DFT results

Calculations on AlB<sub>2</sub>N<sub>2</sub>P [I-4m2, no. 119] with DFT-PBE yield a CBM effective mass of 0.36 m₀. When TiN (Fm-3m) is measured, the volume is 9.49 Å³/atom (diffraction). With DFT-PBE, we obtain for rock-salt TiN [Fm-3m, no. 225] an average volume per atom of 9.6 Å³ per atom. Calculations on hexagonal NbB<sub>2</sub> (at 4 GPa) with DFT-PBEsol yield an average volume per atom of 9.0 Å³ per atom. Calculations on cristobalite-type BAsO<sub>4</sub> (at 6 GPa) with DFT-r2SCAN yield a volume change of -9.007 %.